First-principles data

At the PBEsol level, ScInO3 [#148] (-0.5% biaxial strain in the (0001) plane) (remark: without LO-TO splitting) shows a highest zone-center phonon of 611 cm⁻¹.
According to LDA, MnRu3Pt2Pd2 [Pmmm] (remark: not the ground state) has a density of states within about 0.2 eV of the Fermi level of 1.189 states/eV per atom, a spin polarisation near the Fermi level of 14.03 % and a largest spin moment on one atom of 1.359 μB.
According to HSE06, SnMgO2 [#74] (+3% biaxial strain in the (001) plane) has a theoretical band gap of 2.4 eV.
Experimentally, PbSe (Fm-3m) has a Poisson's ratio of 0.28, a longitudinal speed of sound of 3220 m/s (NaCl type), a transverse speed of sound of 1750 m/s (300 K, ultrasonic pulse-echo) and a Debye temperature of 153 K (rock salt, ceramic, calorimetric, low-temperature heat capacity). At the LDA level, B1 lead selenide shows a Poisson's ratio (Hill average) of 0.264, a longitudinal speed of sound in a polycrystal of 3.497 km/s, a transverse speed of sound in a polycrystal of 1.981 km/s and an elastic Debye temperature of 215.4 K.
As measured, ZrO2 (P21/c) has a volume of 11.88 Å³/atom (diffraction). According to rigid-ion Morse (force field), rutile-type zirconia [#136] has a volume of 13 Å³ per atom.
At the r2SCAN level, In2BSb3 [P-3m1] (+1% biaxial strain in the (11-20) plane) shows a strain normal to the (11-20) plane of -0.664 %.
At the PET-OMat-S (machine-learned potential) level, NiCdZn2 [#123] shows an elastic constant C44 of 30.44 GPa, a Poisson's ratio (Hill average) of 0.368, a longitudinal speed of sound in a polycrystal of 3.663 km/s, a transverse speed of sound in a polycrystal of 1.673 km/s and an elastic Debye temperature of 226.1 K.
According to optB88-vdW, SnGeSi [#8] has a density of states within about 0.4 eV of the Fermi level of 0.121 states/eV per atom.